DFT results

At the PW91 level, GaBiO<sub>4</sub> [P3<sub>1</sub>21, No. 152] (-1.5% equibiaxial strain in (0001)) shows a theoretical E<sub>g</sub> (direct) of 1.043 eV.
According to DFT (r2SCAN), SnSiO4 [P21] has an E<sub>f</sub> of -2.22 eV atom⁻¹.
At the DFT-PBE level, CoRuAl<sub>2</sub> [P4/mmm, No. 123] (P = 6 GPa) shows a theoretical VBM–CBM gap of 0.00 eV.
According to DFT-PBE, pyrargyrite Ag<sub>3</sub>SbS<sub>3</sub> (P = 1 GPa) has a lowest zone-center optical phonon frequency (negative if imaginary) of 16.86 1/cm, a ⟨ε<sub>∞</sub>⟩ of 9.377 and a long-wavelength index of refraction (isotropic average) of 3.062. Experiment gives Ag3SbS3 (pyrargyrite, R3c) at ambient pressure a refractive index of 3.1 (at 589 nm).
According to PBE+D3(BJ), BiSbTe<sub>3</sub> [R3m, No. 160] (+0.75% [1-100] uniaxial strain) has an atomic volume of 32.6 A^3/atom.
At the revTPSS level, yavapaiite-type BaMoP<sub>2</sub>O<sub>8</sub> (+2% [001] uniaxial strain) shows a largest atomic spin magnetic moment of 1.689 Bohr magnetons. When BaMoP2O8 (C2/m) is measured, the ordered moment is 1.42 μB (for Mo, with a calculated covalent form factor, at 1.5 K, by neutron diffraction, on a powder).
According to DFT-PBE, TiCoNiSi6 [P3m1] (at 2.5 GPa) has a density of states within about 0.2 eV of the Fermi energy of 0.260 states/eV per atom.
According to DFT-PBEsol, LiCuCl2 [Pmn21] (remark: without LO-TO splitting) has a highest phonon wavenumber at q = 0 (without LO–TO splitting) of 372 1/cm.